First-principles data

Cu4RbCsF12 (space group P2_1, #4) | hybrid DFT (HSE06) | calculated smallest direct gap: 1.25 eV
2H-tungsten ditelluride | hybrid DFT (HSE06) | calculated smallest direct gap: 1.36 eV | bandgap calculated with spin–orbit coupling (SOC): 0.97 eV [experiment: WTe2 (1T'): band gap = 0.06 eV (monolayer, film, epitaxial, approximate, spin-orbit gap, STS and ARPES)]
RhOF (space group Pnma) | hybrid DFT (HSE06) | calculated smallest direct gap: 2.93 eV
rhombohedral BiBa2SbO6 | hybrid DFT (HSE06) | calculated smallest direct gap: 3.98 eV
Tl4Os3TaO12 (space group C2) | hybrid DFT (HSE06) | calculated smallest direct gap: 0.67 eV
Rb2HfTeO6 (space group Fm-3m) | hybrid DFT (HSE06) | calculated smallest direct gap: 4.11 eV | bandgap calculated with spin–orbit coupling (SOC): 4.07 eV
Be4LiN3 (space group P3m1, #156) | hybrid DFT (HSE06) | calculated smallest direct gap: 5.34 eV
ZrMgY2O6 (space group R3, #146) | hybrid DFT (HSE06) | calculated smallest direct gap: 6.28 eV
K2HgSnTe4 (space group I-42m) | hybrid DFT (HSE06) | calculated smallest direct gap: 1.36 eV
BaSrTiF6 (space group P3m1) | r²SCAN+U | calculated smallest direct gap: 2.38 eV
TiSc2O5 (space group C2/m, #12) | hybrid DFT (HSE06) | calculated smallest direct gap: 4.64 eV
Sr2TeO5 (space group P2_1/c, #14) | DFT (r2SCAN) | calculated smallest direct gap: 3.24 eV
BeSiO3 (space group R-3c, #167) | hybrid DFT (HSE06) | calculated smallest direct gap: 8.12 eV
ZrKRb2SeClF4 (space group I4mm, #107) | hybrid DFT (HSE06) | calculated smallest direct gap: 4.83 eV | bandgap calculated with spin–orbit coupling (SOC): 4.70 eV
Be23Si5N22 (space group Pm, #6) | hybrid DFT (HSE06) | calculated smallest direct gap: 4.88 eV
Cr2Se2S (space group P21/m) | hybrid DFT (HSE06) | calculated smallest direct gap: 1.45 eV
ScFeGeSe5 (space group P2_1/m, #11) | r²SCAN+rVV10 | calculated smallest direct gap: 0.53 eV
alpha-quartz silica (space group P3_121, #152) | hybrid DFT (HSE06) | calculated smallest direct gap: 8.08 eV [experiment: SiO2 (P42/mnm): optical gap = 8.75 eV (single crystal, 290 K, optical absorption threshold)]
MnLi2F3 (space group P4/mmm, #123) | hybrid DFT (HSE06) | calculated smallest direct gap: 2.16 eV | D_calc: 2.97 g/cc | energy relative to competing phases: 160 meV atom⁻¹
Hf2SiO6 (space group P-1, #2) | DFT (r2SCAN) | calculated smallest direct gap: 4.65 eV
LiScTe2 (space group P-3m1) | hybrid DFT (HSE06) | calculated smallest direct gap: 2.06 eV | bandgap calculated with spin–orbit coupling (SOC): 0.85 eV
CsRbRuO4 (space group Pnma) | DFT (r2SCAN) | calculated smallest direct gap: 1.99 eV
Cu3Bi2Cs3S6 (space group C2/m, #12) | r²SCANh | calculated smallest direct gap: 1.61 eV | D_calc: 5.05 g/cc | energy relative to competing phases: 21 meV atom⁻¹
Cu2Ga2O5 (space group P-1) | DFT (r2SCAN) | calculated smallest direct gap: 0.52 eV
SnHfSrS5 (space group C2/m, #12) | DFT (r2SCAN) | calculated smallest direct gap: 1.38 eV
ordered BeTe0.6Se0.4 (space group I-4m2, #119) | hybrid DFT (HSE06) | calculated smallest direct gap: 2.71 eV
TiF2 (space group P-31m) | r²SCAN+U | calculated smallest direct gap: 1.67 eV
SnHf2O5 (space group P-1, #2) | r²SCAN+rVV10 | calculated smallest direct gap: 0.06 eV
TaBi2O5 (space group P2_1/c, #14) | r²SCAN+rVV10 | calculated smallest direct gap: 1.99 eV
TiCaSrO4 (space group P4/nmm, #129) | hybrid DFT (HSE06) | calculated smallest direct gap: 3.75 eV
SnGaAg3O5 (space group Cmc2_1, #36) | r²SCAN+rVV10 | calculated smallest direct gap: 0.73 eV
HfOSe (space group P213) | r²SCAN+rVV10 | calculated smallest direct gap: 3.48 eV